Calculated properties

* Zn₂SO [No. 115]: DFT-PBEsol isotropic shear modulus μ (Hill approximation) 34.93 GPa, Young's modulus (Voigt–Reuss–Hill average) 94.19 GPa, highest Γ-point phonon frequency of the simulation cell 426.5 cm^-1, Poisson's ratio νH in the Hill approximation 0.348, polycrystalline P-wave velocity 5.539 km/s, S-wave velocity of the polycrystalline material 2.674 km/s
* GaAl₂SbAs₂ [No. 119]: PET-OMAD-S (machine-learned potential) isotropic shear modulus μ (Hill approximation) 32.30 GPa, Young's modulus (Voigt–Reuss–Hill average) 81.97 GPa, c11 107.7 GPa, c12 24.87 GPa, c13 44.92 GPa, c33 87.13 GPa
* InBPSb [No. 160], -1.5% (0001) biaxial strain: DFT-PBEsol isotropic shear modulus μ (Hill approximation) 47.89 GPa, Young's modulus (Voigt–Reuss–Hill average) 120.9 GPa, c11 155.2 GPa, c12 48.54 GPa, c13 40.78 GPa
* AgCuAl [P3m1]: EAM (force field) isotropic shear modulus μ (Hill approximation) 37.22 GPa, Young's modulus (Voigt–Reuss–Hill average) 101.2 GPa, c11 180.6 GPa, c12 95.32 GPa, c13 84.28 GPa, c33 192.5 GPa
* Ta [No. 229], pressure: 8 GPa: PET-OMAD-S (machine-learned potential) isotropic shear modulus μ (Hill approximation) 29.96 GPa, Young's modulus (Voigt–Reuss–Hill average) 85.72 GPa, c11 238.0 GPa, c12 189.0 GPa, c44 34.30 GPa, Poisson's ratio νH in the Hill approximation 0.430 [measured: Ta (Im-3m) at ambient pressure: shear modulus = 70 GPa, C11 = 266.7 GPa (single crystal, 300 K), C44 = 82.6 GPa (single crystal), Poisson's ratio = 0.342 (fiber); Ta (bcc, Im-3m) at ambient pressure: C12 = 154.5 GPa (298 K); Ta (body-centered cubic, Im-3m) at ambient pressure: Young's modulus = 186 GPa (298 K)]
* B₈P₇N [No. 156]: PET-OMAD-S (machine-learned potential) isotropic shear modulus μ (Hill approximation) 152.2 GPa, Young's modulus (Voigt–Reuss–Hill average) 355.1 GPa, highest Γ-point phonon frequency of the simulation cell 848.5 cm^-1, ΔE_mix vs. P63mc BN and P63mc BP 154.6 meV atom⁻¹, Poisson's ratio νH in the Hill approximation 0.166, HV (empirical estimate) 22.99 GPa
* w-BN [P63mc], +4.5% shear strain between [1-100] and [0001]: DFT-PBEsol isotropic shear modulus μ (Hill approximation) 389.0 GPa, Young's modulus (Voigt–Reuss–Hill average) 873.3 GPa, E(ε) − E(0) 12.41 meV atom⁻¹, shear stress σs 14.99 GPa, Poisson's ratio νH in the Hill approximation 0.122 [measured: BN (hexagonal, P63/mmc): Young's modulus = 33.9 GPa (ceramic, 297 K, hot-pressed, 97% BN, perpendicular to molding pressure); unstrained BN (cubic, F-43m): shear modulus = 405 GPa (polycrystal, 298 K, binderless sintered, grain size 2-12 um), Poisson's ratio = 0.15]
* Sc3BPb [Pm-3m]: DFT-PBEsol isotropic shear modulus μ (Hill approximation) 70.43 GPa, Young's modulus (Voigt–Reuss–Hill average) 165.5 GPa, c11 199.1 GPa, c12 27.73 GPa, c44 61.76 GPa, Poisson's ratio νH in the Hill approximation 0.175
* Lu₂VPO₈ [No. 119]: DFT (LDA) isotropic shear modulus μ (Hill approximation) 66.28 GPa, Young's modulus (Voigt–Reuss–Hill average) 175.6 GPa, highest Γ-point phonon frequency of the simulation cell 1051 cm^-1, ΔE_mix vs. I41/amd LuPO₄ and I41/amd LuVO₄ 5.142 meV atom⁻¹, Poisson's ratio νH in the Hill approximation 0.324, polycrystalline P-wave velocity 6.201 km/s
* MgHgZnTe₃ [No. 156]: PET-OMAD-S (machine-learned potential) isotropic shear modulus μ (Hill approximation) 12.98 GPa, Young's modulus (Voigt–Reuss–Hill average) 35.15 GPa, c11 59.76 GPa, c12 30.69 GPa, c13 27.10 GPa, c33 71.38 GPa
* rock-salt LiBr [Fm-3m], at 15 GPa: DFT-PBE isotropic shear modulus μ (Hill approximation) 43.02 GPa, Young's modulus (Voigt–Reuss–Hill average) 109.9 GPa, c11 161.0 GPa, c12 43.10 GPa, c44 34.76 GPa [measured: LiBr (Fm-3m) at ambient pressure: C11 = 39.4 GPa (single crystal, 298 K), C12 = 18.7 GPa (300 K), C44 = 19.1 GPa (single crystal, 298 K); LiBr (NaCl structure, Fm-3m) at ambient pressure: Young's modulus = 37.67 GPa (polycrystal, 298 K, Voigt-Reuss-Hill average of single-crystal constants, from single-crystal elastic constants); LiBr (rock salt, Fm-3m) at ambient pressure: shear modulus = 14.7 GPa (300 K, Hill average of single-crystal elastic constants, ultrasonic pulse)]
* GaAl₂P₂Sb [No. 119]: PET-OMat-S+D3(BJ) (machine-learned potential) isotropic shear modulus μ (Hill approximation) 36.54 GPa, Young's modulus (Voigt–Reuss–Hill average) 93.55 GPa, c11 128.1 GPa, c12 28.94 GPa, c13 54.77 GPa, c33 105.3 GPa
* graphite (C) [No. 194], pressure: 2 GPa: rev-vdW-DF2 isotropic shear modulus μ (Hill approximation) 127.4 GPa, Young's modulus (Voigt–Reuss–Hill average) 308.9 GPa, c11 1121 GPa, c12 197.9 GPa, c13 -3.68 GPa, c33 65.12 GPa [measured: C (graphite, P63/mmc) at ambient pressure: shear modulus = 9.7 GPa (polycrystal, 298 K, isotropic graphite, extrapolated to zero porosity), Young's modulus = 1000 GPa (single crystal, whisker, tensile modulus along whisker axis), C11 = 1060 GPa (velocity of sound), C12 = 180 GPa (300 K), C13 = 15 GPa (single crystal, 293 K), C33 = 37.1 GPa (highly oriented pyrolytic graphite)]
* TiAgAl2 [P4/mmm]: PET-MAD-S 1.6 (machine-learned potential) isotropic shear modulus μ (Hill approximation) 41.01 GPa, Young's modulus (Voigt–Reuss–Hill average) 106.8 GPa, c11 172.0 GPa, c12 40.11 GPa, c13 76.51 GPa, c33 94.05 GPa
* chalcopyrite CuGaTe2 [I-42d]: PET-OMAD-S (machine-learned potential) isotropic shear modulus μ (Hill approximation) 22.39 GPa, Young's modulus (Voigt–Reuss–Hill average) 58.90 GPa, c11 71.30 GPa, c12 44.41 GPa, c13 44.01 GPa, c33 71.26 GPa [measured: Young's modulus = 60.4 GPa (chalcopyrite, ultrasound)]
* Cr [No. 229], pressure: 8 GPa: PET-OMAD-S (machine-learned potential) isotropic shear modulus μ (Hill approximation) 103.5 GPa, Young's modulus (Voigt–Reuss–Hill average) 276.8 GPa, c11 481.6 GPa, c12 184.9 GPa, c44 81.02 GPa, Poisson's ratio νH in the Hill approximation 0.337 [measured: Cr (Im-3m) at ambient pressure: Young's modulus = 290 GPa (wire), Poisson's ratio = 0.21 (293 K); Cr (bcc, Im-3m) at ambient pressure: shear modulus = 115 GPa (polycrystal), C11 = 339.8 GPa (298 K), C12 = 70.2 GPa (300 K), C44 = 99 GPa (298 K)]
* GeO2 [Cc]: DFT-PBEsol isotropic shear modulus μ (Hill approximation) 12.09 GPa, Young's modulus (Voigt–Reuss–Hill average) 31.17 GPa, Poisson's ratio νH in the Hill approximation 0.289, polycrystalline P-wave velocity 3.381 km/s, S-wave velocity of the polycrystalline material 1.843 km/s [measured: GeO2 (amorphous): Young's modulus = 43.1 GPa, Poisson's ratio = 0.192, longitudinal speed of sound = 3.61 km/s (290 K), transverse speed of sound = 2.21 km/s (290 K); GeO2 (amorphous, vitreous): shear modulus = 18.9 GPa (77 K)]
* antifluorite Mg₂Si, uniaxial [111] strain of +1%: DFT-PBEsol isotropic shear modulus μ (Hill approximation) 46.02 GPa, Young's modulus (Voigt–Reuss–Hill average) 107.8 GPa, E(ε) − E(0) 0.703 meV atom⁻¹, uniaxial stress σ (positive in tension) 1.061 GPa, Poisson's ratio νH in the Hill approximation 0.172, polycrystalline P-wave velocity 7.617 km/s [measured: unstrained Mg2Si (Fm-3m): shear modulus = 47.6 GPa (Voigt average from measured stiffnesses), Poisson's ratio = 0.18; unstrained Mg2Si (antifluorite, Fm-3m): Young's modulus = 120 GPa]
* TlYTe₂ [No. 166]: DFT-PBEsol isotropic shear modulus μ (Hill approximation) 21.66 GPa, Young's modulus (Voigt–Reuss–Hill average) 54.07 GPa, c11 62.15 GPa, c12 16.93 GPa, c13 26.13 GPa
* GaBP₂ [No. 156]: DFT-PBEsol isotropic shear modulus μ (Hill approximation) 81.63 GPa, Young's modulus (Voigt–Reuss–Hill average) 196.9 GPa, c11 218.1 GPa, c12 52.40 GPa, c13 40.68 GPa
* ZnO [No. 216]: PET-OMAD-S (machine-learned potential) isotropic shear modulus μ (Hill approximation) 38.53 GPa, Young's modulus (Voigt–Reuss–Hill average) 106.1 GPa, total energy with respect to the NaCl-type structure -105.7 meV atom⁻¹, Poisson's ratio νH in the Hill approximation 0.376, polycrystalline P-wave velocity 5.824 km/s, S-wave velocity of the polycrystalline material 2.593 km/s [measured: ZnO (P63mc): Young's modulus = 123 GPa, Poisson's ratio = 0.34, longitudinal speed of sound = 6.4 km/s (300 K); ZnO (wurtzite, P63mc): shear modulus = 44 GPa (ceramic), transverse speed of sound = 2.857 km/s (single crystal, 298 K, Hill average from single-crystal constants, ultrasonic pulse)]
* Ti₂NbTaN₄ [No. 65]: PET-MAD-S 1.6 (machine-learned potential) isotropic shear modulus μ (Hill approximation) 118.7 GPa, Young's modulus (Voigt–Reuss–Hill average) 309.9 GPa, Poisson's ratio νH in the Hill approximation 0.305, polycrystalline P-wave velocity 6.976 km/s, S-wave velocity of the polycrystalline material 3.694 km/s, Debye temperature derived from elastic moduli 567.7 K
* wolframite-type ScTaO₄: DFT-PBEsol isotropic shear modulus μ (Hill approximation) 74.42 GPa, Young's modulus (Voigt–Reuss–Hill average) 196.7 GPa, Poisson's ratio νH in the Hill approximation 0.322, polycrystalline P-wave velocity 6.396 km/s, S-wave velocity of the polycrystalline material 3.280 km/s
* ordered HgS₀.₅Te₀.₅ [No. 115]: DFT-PBEsol isotropic shear modulus μ (Hill approximation) 10.84 GPa, Young's modulus (Voigt–Reuss–Hill average) 30.30 GPa, c11 74.79 GPa, c12 30.00 GPa, c13 43.62 GPa, c33 59.44 GPa
* InAl₂NAs₂ [No. 119]: DFT-PBEsol isotropic shear modulus μ (Hill approximation) 35.04 GPa, Young's modulus (Voigt–Reuss–Hill average) 92.45 GPa, c11 148.5 GPa, c12 71.26 GPa, c13 66.29 GPa, c33 91.14 GPa
* PtS [No. 131], pressure: 2.5 GPa: DFT-PBEsol isotropic shear modulus μ (Hill approximation) 32.09 GPa, Young's modulus (Voigt–Reuss–Hill average) 90.28 GPa, c11 223.3 GPa, c12 75.24 GPa, c13 154.8 GPa
* PbF2 [Fm-3m]: DFT-PBEsol isotropic shear modulus μ (Hill approximation) 24.14 GPa, Young's modulus (Voigt–Reuss–Hill average) 65.58 GPa, c11 113.2 GPa, c12 59.44 GPa, c44 22.46 GPa [measured: shear modulus = 22.97 GPa (fluorite, 300 K, Hill average of single-crystal elastic constants, ultrasonic pulse), Young's modulus = 60.6 GPa (β), C11 = 88.8 GPa (fluorite, single crystal), C12 = 47.2 GPa (fluorite, single crystal), C44 = 24.54 GPa (fluorite, single crystal)]
* ZrMo₂ Laves phase: PET-OMAD-S (machine-learned potential) isotropic shear modulus μ (Hill approximation) 39.28 GPa, Young's modulus (Voigt–Reuss–Hill average) 109.7 GPa, c11 223.5 GPa, c12 153.2 GPa, c44 42.28 GPa, Poisson's ratio νH in the Hill approximation 0.397 [measured: shear modulus = 66.1 GPa (C15 Laves, polycrystal, corrected for porosity, sample contains 5% Mo, pulse-echo ultrasound)]
* WMoCuAl₅ [No. 123]: PET-OMat-S (machine-learned potential) isotropic shear modulus μ (Hill approximation) 100.6 GPa, Young's modulus (Voigt–Reuss–Hill average) 244.7 GPa, c11 255.7 GPa, c12 117.5 GPa, c13 71.46 GPa, c33 265.2 GPa
* double perovskite Cs2AgInBr6 [Fm-3m]: DFT-PBEsol isotropic shear modulus μ (Hill approximation) 10.95 GPa, Young's modulus (Voigt–Reuss–Hill average) 29.16 GPa, c11 46.09 GPa, c12 20.16 GPa, c44 9.78 GPa, Poisson's ratio νH in the Hill approximation 0.331
* BSb [F-43m]: PET-OMAD-S (machine-learned potential) isotropic shear modulus μ (Hill approximation) 71.00 GPa, Young's modulus (Voigt–Reuss–Hill average) 171.9 GPa, c11 168.1 GPa, c12 64.59 GPa, c44 87.78 GPa, Poisson's ratio νH in the Hill approximation 0.211
* ordered Mg₀.₅Zn₀.₅Se [No. 166], uniaxial [0001] strain of -2.4%: DFT-PBEsol isotropic shear modulus μ (Hill approximation) 34.70 GPa, Young's modulus (Voigt–Reuss–Hill average) 90.49 GPa, c11 124.1 GPa, c12 56.04 GPa, c13 49.01 GPa